BaPb3 [R-3m], (0001) surface, 14.2 Å film; PBE+D3(BJ); density of states within about 0.2 eV of the Fermi level: 0.423 states/eV per atom
Cs2HgO2 [#139], neutral missing Cs atom (V_Cs), biaxially strained by -2% in the (001) plane, supercell of 25 atoms, pure-element chemical potentials; PBE; defect formation energy: 2.87 eV
ordered Ti2CTe0.5Se1.5 [#38]; PET-MAD-S 1.6 (machine-learned potential) (remark: doubtful: it includes the strain energy of another functional's geometry); energy of mixing from Ti2CTe2 and Ti2CSe2 in the I4/mmm structure: -4.655 meV/atom
Ge3C [#156], Ga-on-Ge substitution (Ga_Ge) (next to 4 Ge), 1 in every 27 substituted; PBEsol; lattice constant a: 3.564 Å; lattice constant c: 6.177 Å; mean distance from the doped site to its 4 nearest neighbours: 2.374 Å; change in volume per atom: -0.550 %
clinopyroxene MgGeO3 [#15], (001) slab, 7.6 Å thin film; PBEsol; calculated smallest direct gap: 1.806 eV; vs observed: bulk MgGeO3 (Pbca): optical gap 5.68 eV (polycrystal, 295 K, diffuse reflectance)
NaScAg2AsP [#150]; HSE06 (remark: doubtful: it includes the strain energy of another functional's geometry); energy of mixing from NaScAg2As2 and NaScAg2P2 in the P-62m structure: 9.926 meV/atom
white tin (Sn), (001) slab, 4.0 Å thin film; PBE; density of states within about 0.4 eV of the Fermi level: 0.694 states/eV per atom
PtNiGe2 [#26]; PBEsol; density of states within about 0.2 eV of the Fermi level: 0.284 states/eV per atom
Na2Ag3Cl5 [#12]; PBEsol; shortest distance between two atoms: 2.708 Å
GeSSe, neutral Se vacancy in a sheet, 36-atom cell, from the pure elements; PBEsol (remark: doubtful: it includes the strain energy of another functional's geometry); defect formation energy: -0.03 eV
InGaSeTe [Cm], sheet, 3 layers; PBE+D3(BJ) (remark: doubtful); ionization energy: 4.99 eV
CdBiGaS4 [#5]; r²SCANh; calculated band gap: 2.10 eV
TiSiC2 [#186]; PBEsol; energy of formation: -0.09 eV/atom
Nb4TiN5 [I4/mmm], Ta substituting for Nb (site 1 of 2), 1 in 20; PBE; density of states within about 0.4 eV of the Fermi level: 0.458 states/eV per atom
WTi5C6 [#12], (100) slab, 6.4 Å thin film; PBE (remark: doubtful: it includes the strain energy of another functional's geometry); surface energy: 1.61 J/m2
ScGaZnO4 [#160], (11-20) slab, 6.5 Å thin film; LDA; electron affinity: 3.60 eV
InAl2Sb3 [Imm2], (100) surface, 4.4 Å film; r2SCAN; calculated smallest direct gap: 1.710 eV
In5GaAs2PSb3 [#6]; PET-MAD-S 1.6 (machine-learned potential); bulk modulus: 51 GPa
NiPdCo4S8 [#216]; LDA; energy of formation: -0.69 eV/atom
CrSi2-type TaGe2; PET-OMat-S (machine-learned potential); volume: 16.5 Å³/atom; vs observed: volume 15.79 Å³/atom (diffraction)
Nb2C, thin (100)-oriented layer, film thickness ~11 Å; PBEsol; calculated band gap: 0.00 eV
PtSnMoSe6 [#146], freestanding sheet, 2L; r²SCAN+rVV10 (remark: doubtful: the cells may differ in a second way, such as a distortion that only some of them made, so their differences needn't come from the stated change); ionization energy: 5.65 eV
SrMg2 Laves phase, (10-10) slab, 5.6 Å thin film; PBE (remark: doubtful: it includes the strain energy of another functional's geometry); surface energy: 0.52 J/m2
OsRhAl2 [#225], (110) slab, 12.7 Å thin film; PBE (remark: doubtful: it includes the strain energy of another functional's geometry); surface energy: 2.29 J/m2